GGA-PBEsol predicts that PtCo$_3$Ni in #160 (+1.5% uniaxial deformation along [010], cell otherwise fixed) has a D(E) averaged from about 0.2 eV below to about 0.2 eV above E$_F$ of 1.151 states/eV per atom, a DOS spin polarization near E$_F$ of -71.93 %, a maximum site-projected spin moment of 1.814 μB, an energy difference ΔE with respect to the unstrained lattice of 3.433 meV atom⁻¹ and a uniaxial stress (tension positive) of 6.189 GPa. mBEEF gives Zr6FeGaSn in P-6 (-3% biaxial strain in the (0001) plane, other dimensions held) a D(E) averaged from about 0.2 eV below to about 0.2 eV above E$_F$ of 1.057 states/eV per atom, an energy difference ΔE with respect to the unstrained lattice of 32.75 meV atom⁻¹ and an average of the two in-plane principal stresses (tension taken as positive) of -8.912 GPa. HSE gives La4PTe2Se in P2/m a D(E) averaged from about 0.2 eV below to about 0.2 eV above E$_F$ of 0.375 states/eV per atom, a modulus of rigidity (Hill average) of 36.62 GPa, a Young's modulus E in the Hill approximation of 92.54 GPa, a Hill-averaged Poisson ratio of 0.264, a polycrystalline longitudinal elastic wave velocity v$_l$ of 4.279 km s⁻¹ and a transverse wave speed c$_T$ in a polycrystalline solid of 2.425 km s⁻¹. GGA-PBEsol predicts that LiMnAs in #129 (fixed CrMnAs cell) has a D(E) averaged from about 0.2 eV below to about 0.2 eV above E$_F$ of 0.560 states/eV per atom, a DOS spin polarization near E$_F$ of -35.48 %, a maximum site-projected spin moment of 2.740 μB, an E$_{MCA}$ (positive: easy axis, negative: easy plane) of -0.177 meV atom⁻¹, a uniaxial magnetocrystalline anisotropy constant K$_u$ (positive for easy axis) of -2.174 MJ/m³ and a M$_{orb}$ for the most magnetic atomic species of 0.024 μB. Measurements on unstrained LiMnAs (tetragonal, antiferromagnetic, P4/nmm) find an ordered moment of 3.72 μB (for Mn, 1.6 K, neutron powder diffraction). LDA (VWN) gives CoNiGe$_2$Si$_2$ in #160 (+3% isotropic strain within the (0001) plane) a D(E) averaged from about 0.2 eV below to about 0.2 eV above E$_F$ of 0.287 states/eV per atom. OFR2 predicts that Zr5Tl in Cmmm has a D(E) averaged from about 0.2 eV below to about 0.2 eV above E$_F$ of 1.179 states/eV per atom. TM predicts that uranium borocarbide in #63 has a D(E) averaged from about 0.2 eV below to about 0.2 eV above E$_F$ of 1.075 states/eV per atom. r²SCAN gives CaScPb$_6$ in #123 (fixed CaScIn$_6$ cell) a D(E) averaged from about 0.2 eV below to about 0.2 eV above E$_F$ of 0.458 states/eV per atom. r2SCAN+D3(BJ) gives BaLi$_2$Ga in #166 a D(E) averaged from about 0.2 eV below to about 0.2 eV above E$_F$ of 0.702 states/eV per atom and an average electron speed at the Fermi level of 3.926 10⁵ m/s. GGA-PBEsol gives PTeSe$_3$ in #11 (at 6 GPa) (remark: doubtful) a D(E) averaged from about 0.2 eV below to about 0.2 eV above E$_F$ of 0.451 states/eV per atom. r²SCAN gives CoNi$_2$Sn in #123 (fixed RhNi$_2$Sn cell) a D(E) averaged from about 0.2 eV below to about 0.2 eV above E$_F$ of 0.590 states/eV per atom, an average electron speed at the Fermi level of 3.432 10⁵ m/s, a DOS spin polarization near E$_F$ of -15.82 % and a maximum site-projected spin moment of 1.783 μB. PBEsol+SOC predicts that Eu$_4$Sb$_2$O in #139 (+2.4% isotropic strain within the (001) plane) (remark: doubtful: the average over energy may be far from the value at the Fermi level itself, and can even change the other way) has a D(E) averaged from about 0.2 eV below to about 0.2 eV above E$_F$ of 1.640 states/eV per atom.